compound, symmetry, method, remark, Poisson's ratio (Hill average), longitudinal speed of sound in a polycrystal [km/s], transverse speed of sound in a polycrystal [km/s], elastic Debye temperature [K], expt.
cubic PbF2, -, DFT-PBEsol, -, 0.358, 3.709, 1.742, 226.8, "Poisson's ratio 0.334 (fluorite, 298 K, Hill average of single-crystal elastic constants, resonance), longitudinal speed of sound 3.43 km/s (fluorite, polycrystal), transverse speed of sound 1.72 km/s (fluorite, polycrystal), Debye temperature 218.8 K (fluorite, single crystal, 298 K, from elastic constants, from Hill average velocities, resonance)"
TiTaNb2, Pmmm, DFT-PBEsol, -, 0.384, 4.784, 2.079, 270.7, -
TiNi2, "Fd-3m, no. 227", DFT-HSE06, -, 0.330, 6.382, 3.215, 466.3, -
RhAgCu4, F-43m, DFT-HSE06, -, 0.328, 4.633, 2.343, 331.4, -
Y4NO3, Pm-3m, DFT-HSE06, -, 0.237, 7.037, 4.131, 568.1, -
HfRuRhGa, "F-43m, no. 216", HISS, -, 0.258, 5.701, 3.257, 437.6, -
TiRu2, Fd-3m, DFT-HSE06, -, 0.397, 5.992, 2.474, 339.2, -
LaYGe2, "Amm2, no. 38", DFT-PBEsol, -, 0.249, 4.653, 2.688, 307.4, -
Cu4Si, "Im-3m, no. 229", DFT-PBEsol, -, 0.334, 5.083, 2.538, 347.4, -
TaW2Ru, "F-43m, no. 216", DFT-PBEsol, -, 0.317, 5.161, 2.671, 356.4, -
rock-salt CsBr, Fm-3m, DFT-PBEsol, -, 0.302, 2.315, 1.232, 113.8, "CsBr (CsCl structure, Pm-3m): longitudinal speed of sound 2.464 km/s (polycrystal, derived from elastic constants and density, VRH average), transverse speed of sound 1.393 km/s (polycrystal, derived from elastic constants and density, VRH average); CsBr (Pm-3m): Debye temperature 125 K (from measurements near half the Debye temperature); CsBr (phase not stated): Poisson's ratio 0.256 (polycrystal, 80 K, Hill average computed from single-crystal elastic constants)"
MgPd2Al, Fm-3m, DFT (LDA), -, 0.367, 5.212, 2.386, 329.9, -
Ba2HfMnO6, "Fm-3m, no. 225", DFT-PBEsol, not the ground state, 0.239, 6.449, 3.778, 533.2, -
La4O, Pm-3m, BEEF-vdW, -, 0.274, 3.464, 1.933, 209.1, -
LaRu, "Pm-3m, no. 221", rev-vdW-DF2, -, 0.389, 3.828, 1.630, 195.6, -
SrY2O4, "Fd-3m, no. 227", SevenNet-l3i5 (machine-learned potential), -, 0.334, 5.930, 2.960, 383.6, "SrY2O4 (Pnma): longitudinal speed of sound 6.175 km/s (polycrystal, 99% dense, ultrasonic pulse-echo), transverse speed of sound 3.479 km/s (polycrystal, 99% dense, ultrasonic pulse-echo), Debye temperature 471 K (polycrystal, 99% dense, from elastic constants, from ultrasonic speeds of sound)"